Simulation summary

| crystal | symmetry | case | theory | remark | result | experiment |
|---|---|---|---|---|---|---|
| ordered Ga₀.₅Al₀.₅N | P3m1, trigonal | biaxially strained by +1.5% in the (0001) plane | GW (G0W0 from PBE) | - | calculated smallest valence-to-conduction band gap at the same k-point 3.691 eV | - |
| β-nickel monoaluminide | - | using the IrAl cell parameters | CHGNet 0.3.0 (machine-learned potential) | - | longitudinal sound velocity v_l (polycrystalline) 4.910 km s⁻¹; polycrystalline shear wave velocity 2.335 km s⁻¹; elastic-constant Debye temperature T_D 326.6 K | - |
| tungsten digermanide | I4/mmm, tetragonal | using the WSi₂ cell parameters | PBEsol | - | density of states N(E) averaged over approximately E_F ± 0.2 eV 0.179 states/eV per atom; mean carrier speed at the Fermi energy 5.022 10⁵ m/s | - |
| Ca4HfN4 | P-1 | -2% biaxial strain in the (100) plane | PET-OMat-S (machine-learned potential) | - | volume 17 A^3/atom | - |
| GeSb2Se4 | I-4m2 | at 1 GPa | PET-OMAD-S (machine-learned potential) | - | volume 25 A^3/atom | - |
| CdMn5Se6 | C2/m | - | MACE-MPA-0 (machine-learned potential) | not the ground state | wavenumber of the lowest-lying optical phonon at the Brillouin zone centre (negative if imaginary) 53.24 cm-1 | - |
| MnCuCaF₆ | P-31c, trigonal | - | PBE+U | - | maximum site-projected spin moment 4.640 μB | - |
| Ni₄Co₂FeMn | Pmm2, orthorhombic | uniaxial strain ε = -2% along [100] | PBE | - | volume 11 A^3/atom | - |
| ordered Mg₀.₇₅Zn₀.₂₅O | Pmm2, orthorhombic | - | HSE06@PBE | - | calculated E_gap 3.7 eV | - |
| Al₂Zr₄CN | P-3m1, trigonal | - | PET-OMat-S (machine-learned potential) | - | Hill shear modulus 82.48 GPa; Hill Young's modulus E_H 202.3 GPa; elastic modulus C11 232.0 GPa; elastic modulus C12 75.11 GPa; elastic modulus C13 67.04 GPa; elastic modulus C33 227.0 GPa | - |
| Mn₂NCl | P-4m2, tetragonal | - | PBEsol | - | volume 14 A^3/atom | - |
| ordered Mg₀.₅Zn₀.₅O | Pmn2₁, orthorhombic | - | LDA | - | volume 11 A^3/atom | - |
| ordered Hf₀.₅Zr₀.₅O₂ | P-4m2, tetragonal | biaxially strained by -1.6% in the (110) plane | PBE0@PBE | - | calculated smallest valence-to-conduction band gap at the same k-point 6.986 eV | - |
| nickel diarsenide | Fm-3m, cubic | [110] axis strained by +1.5%, remaining dimensions unchanged | PBE | without LO-TO splitting | top zone-centre optical mode 165 cm-1 | - |
| PbOs | P2₁3, cubic | - | PBEsol | - | volume 19 A^3/atom | - |
| tungsten disulfide | P6₃/mmc, hexagonal | biaxially strained by +0.8% in the (0001) plane | GLLB-SC | - | calculated smallest valence-to-conduction band gap at the same k-point 2.063 eV | unstrained WS2 (P63/mmc): smallest direct gap = 2.0 eV (300 K, A exciton transition energy, exciton binding not added) |
| BiSbSe₃ | Cm, monoclinic | - | PBE+D3(BJ) | doubtful: the gap is so narrow that the bands may be inverted | effective mass of electrons 0.15 m0 | - |
| HfGeSi₄N₈ | R3m, rhombohedral | biaxially strained by -1% in the (10-10) plane | PET-OMAD-S (machine-learned potential) | - | energy relative to the unstrained structure 3.338 meV atom⁻¹; mean in-plane stress σ_∥ (positive = tensile) -5.767 GPa | - |
| AgCoGe₂ | Pmn2₁, orthorhombic | - | PW91 | - | calculated E_gap 0.0 eV | - |
| ZnMg₆O₇ | R-3m, rhombohedral | biaxially strained by -0.75% in the (10-10) plane | PBEsol | - | lattice parameter along the a axis 2.988 Å; lattice constant c 50.72 Å; crystal density 4.129 g cm⁻³; mean nearest-neighbour (NN) spacing 2.093 Å; minimum first-shell distance around Mg 2.080 Å; maximum distance from Mg to its first-shell neighbors 2.112 Å | - |
| PbSb2O6-type strontium metaantimonate | - | uniaxial strain ε = -2% along [0001] | HSE06@PBE | - | calculated E_gap 4.6 eV | unstrained SrSb2O6 (P-31m): band gap = 5.0 eV (powder, optical) |
| LaYGa2O6 | P4/mmm | at 6 GPa | PBEsol | doubtful | reciprocal of the direction-averaged inverse hole effective mass 0.911 m0 | - |
| Tl₃Pr | Pm-3m, cubic | - | PET-OMat-S (machine-learned potential) | not the ground state | volume 29 A^3/atom | volume = 26.83 Å³/atom (diffraction) |
| Cu₂SiP₂ | Pmmm, orthorhombic | external pressure of 5 GPa | PBEsol | doubtful | density of states N(E) averaged over approximately E_F ± 0.2 eV 0.386 states/eV per atom | - |